DFT results

At the rVV10 level, Bi2Te3-type In2Te3 (No. 166) shows a volume of 32.2 Å^3/atom. Measurements on In2Te3 (F-43m) find a volume of 35.18 Å³/atom (diffraction).
At the GFN1-xTB (tight binding) level, trigonal ordered Hf0.5Ti2.5C2 (No. 156) (under an applied pressure of 16 GPa) shows a volume of 11.7 Å^3/atom.
According to SevenNet-0 (machine-learned potential), rock salt YSe (under an applied pressure of 1.5 GPa) has a volume of 23.7 Å^3/atom. Experiment gives YSe (Fm-3m) at ambient pressure a volume of 23.76 Å³/atom (diffraction).
At the MACE-MPA-0 (machine-learned potential) level, Ba2UCrO6 (P4/mmm) (P4/mmm order with 33% unlike pairs) shows a volume of 15.2 Å^3/atom.